Calculated properties

According to non-SCC DFTB (tight binding), w-BN (shear strain of +2.25% between the [1-100] and [11-20] directions) has a frequency of the lowest Γ-point optical mode (negative values denote imaginary frequencies) of 461.3 cm-1.
According to PET-OMat-S+D3(BJ) (machine-learned potential), PbZrO3 in Pnma (+1% uniaxial strain along [010]) has an average volume per atom of 14.2 Å3/atom. Measurements on unstrained PbZrO3 (Pbam) find a volume of 14.27 Å³/atom (100 K, diffraction).
At the DFT (PBEsol) level, ordered KTa0.5Nb0.5O3 in #123 shows a frequency of the lowest Γ-point optical mode (negative values denote imaginary frequencies) of -149.7 cm-1.
At the DFT (PBE) level, an ultrathin sheet of S3 Sb2 shows an ionisation energy of 5.49 eV.
At the SevenNet-l3i5 (machine-learned potential) level, Ge1 N2 Zn1 in #160 shows a frequency of the lowest Γ-point optical mode (negative values denote imaginary frequencies) of 121.4 cm-1.
At the PBE+U level, Eu2 In1 Pd2 in #15 shows a total magnetic moment per atom of 2.86 μ_B/atom.
At the HSEsol+SOC level, Al1 B1 N2 in #160 shows a computed minimum direct band gap of 5.287 eV.
At the DFT (PBE) level, B4 MgO ((11-20) biaxial strain, ε = +3%) shows a low-frequency dielectric constant of 6.5. Experimentally, unstrained MgO (phase not stated) has a static permittivity of 9.65 (298 K, at 100 Hz).
According to PBE+D3(BJ), Cl4 Ti1 in #13 (remark: doubtful) has an effective mass of electrons of 3.77 m₀.
According to WC, Cd3 S2 Te1 in #119 has a modulus of rigidity (Hill average) of 14.28 GPa, an E_VRH of 39.40 GPa, an elastic stiffness constant C11 of 83.11 GPa, an elastic stiffness constant C12 of 35.45 GPa and an elastic stiffness constant C13 of 48.53 GPa.
At the rSCAN level, C2 Ta1 Ti1 in #166 shows a computed bandgap of 0.00 eV.
At the DFT (r2SCAN) level, an ultrathin sheet of Pt1 S2 Se2 Zr1 (biaxial in-plane strain ε = +0.75%) (remark: doubtful) shows an electron affinity of 4.93 eV.
According to DFT (r2SCAN), O7 Pb3 Sn2 in #63 has a computed bandgap of 2.66 eV.
According to MACE-MPA-0+D3(BJ) (machine-learned potential), Ag1 O7 Sc1 Ta2 in #123 has a heat of formation of -2.45 eV atom⁻¹.
At the DFT (PBE) level, ordered In0.25Ga0.25Al0.5N in #115 shows a modulus of rigidity (Hill average) of 91.78 GPa, an E_VRH of 232.9 GPa, an elastic stiffness constant C11 of 324.6 GPa, an elastic stiffness constant C12 of 48.55 GPa and an elastic stiffness constant C13 of 131.9 GPa.
According to DFT (PBEsol), 3R delafossite CuYO2 has an average volume per atom of 15.1 Å3/atom.